Ni2Co5Fe7 (P2/m, No. 10)
functional: DFT-r2SCAN
net spin moment: 2.22 μB per atom

MoNbO5 (Amm2, No. 38), -2.25% (001) biaxial strain, out-of-plane dimension fixed
functional: DFT-PBEsol
density of states within about 0.2 eV of the Fermi energy: 0.320 states/eV per atom
spin polarization around the Fermi energy: -3.51 %
E(ε) − E(0): 24.56 meV atom⁻¹
mean in-plane stress σ∥ (positive = tensile): -13.14 GPa

ordered Sn0.5GeSi1.5N4 (C2/m, No. 12), uniaxial strain ε = +2.4% along [100]
functional: DFT (LDA)
E(ε) − E(0): 7.621 meV atom⁻¹
uniaxial tensile stress (negative in compression): 10.42 GPa

MoSTe (R3m, No. 160)
functional: PBE+D3(BJ)
formation energy per atom: -0.60 eV per atom

NaCl-type SnTe, uniaxial strain ε = +1.6% along [110]
functional: vdW-DF-cx
cell volume per atom: 31.6 Å^3/atom
measured: unstrained SnTe (Fm-3m): volume 31.11 Å³/atom (diffraction)

LaGa3 (Pm-3m)
functional: LDA+U
density of states within about 0.4 eV of the Fermi energy: 0.495 states/eV per atom
G_VRH: 37.87 GPa
modulus of elasticity (Hill average): 96.89 GPa
C11: 125.4 GPa
C12: 47.10 GPa
C44: 37.04 GPa

ordered In0.25Ga0.75Se (Cm, No. 8), (100) in-plane biaxial strain of +1.6%
functional: rev-vdW-DF2
E(ε) − E(0): 3.546 meV atom⁻¹
mean in-plane stress σ∥ (positive = tensile): 1.392 GPa

ordered Sn0.2Si0.8C (P3m1, No. 156)
functional: DFT-PBEsol
unit-cell parameter a: 3.175 angstrom
c-axis length: 13.06 angstrom
density: 4.239 g/cm3
mean nearest-neighbour distance: 1.901 angstrom

GaAs, two-dimensional structure
functional: DFT-r2SCAN
VBM depth below vacuum: 5.40 eV

ordered Sn0.1Si0.4Ge0.5 (R3m, No. 160), (11-20) in-plane biaxial strain of +2%
functional: MACE-MPA-0 (machine-learned potential)
E(ε) − E(0): 7.989 meV atom⁻¹
mean in-plane stress σ∥ (positive = tensile): 2.686 GPa

anatase TiO2 (I41/amd)
functional: LDA (VWN)
direction-averaged hole mass mh (harmonic mean): 1.360 m_e
measured: hole mass 0.8 m_e (anatase)

ordered ZnGe0.25Si0.75N2 (P-4, No. 81), (110) in-plane biaxial strain of +1.6%
functional: DFT-r2SCAN
remark: doubtful
direction-averaged hole mass mh (harmonic mean): 1.406 m_e

KBBF (KBe2BO3F2) (R32), -2.25% biaxial strain in the (0001) plane
functional: DFT-PBE
static k value: 5.3

AlGa2N3 (Cmc21), +2.4% uniaxial strain along [010]
functional: DFT-PBE
calculated band gap Eg: 2.55 eV
measured: AlGa2N3 (alloy, P63mc): band gap 4.09 eV (film, photoluminescence peak)

InBSb2 (P3m1)
functional: DFT (LDA)
density of states within about 0.2 eV of the Fermi energy: 0.228 states/eV per atom
mean carrier speed at the Fermi energy: 5.051 10⁵ m/s

Al4CuNi3 (R-3m, No. 166), +2% (0001) biaxial strain, out-of-plane dimension fixed
functional: SevenNet-l3i5 (machine-learned potential)
E(ε) − E(0): 10.55 meV atom⁻¹
mean in-plane stress σ∥ (positive = tensile): 6.544 GPa

Nb4CAs3 (P3m1, No. 156)
functional: DFT (LDA)
cell volume per atom: 15.4 Å^3/atom

wurtzite ZnS
functional: DFT (LDA)
G_VRH: 36.72 GPa
modulus of elasticity (Hill average): 96.51 GPa
C11: 137.9 GPa
C12: 65.91 GPa
C13: 51.68 GPa
measured: shear modulus 33.3 GPa (single crystal), Young's modulus 87.3 GPa (single crystal), C11 131.2 GPa, C12 66.3 GPa, C13 50.9 GPa

ordered Hf0.5Zr0.5O2 (R-3m, No. 166)
functional: TPSS
remark: doubtful: it includes the strain energy of another functional's geometry
formation energy per atom: -3.51 eV per atom

TaRuO4 (Cmmm)
functional: PET-OMat-S (machine-learned potential)
bulk modulus K: 215 GPa

Mg2CaSb2 (P-3m1, No. 164)
functional: DFT-r2SCAN
C33: 74.48 GPa
C44: 30.26 GPa
Poisson's ratio (Hill): 0.225
polycrystalline longitudinal sound velocity: 4.623 km/s
vt (polycrystal): 2.754 km/s
elastic-constant Debye temperature TD: 297.0 K
measured: longitudinal speed of sound 4.33 km/s (polycrystal), transverse speed of sound 2.716 km/s (polycrystal)

Pt4Mn6Mg2Si (Fd-3m, No. 227)
functional: DFT-PBE
calculated Eg sampled on the k-grid (possibly larger than the full-zone gap, set to 0 when less than 0.1 eV): 0.00 eV

ordered Hf0.25Ti0.75O2 (C2/m, No. 12)
functional: WC
calculated band gap Eg: 1.93 eV

TaYBa2O6 (P4/mmm, No. 123), uniaxial strain ε = -2% along [110]
functional: DFT-PBE
calculated direct gap Eg,dir: 2.446 eV
measured: unstrained TaYBa2O6 (Fm-3m): band gap 4.6 eV (powder, diffuse reflectance)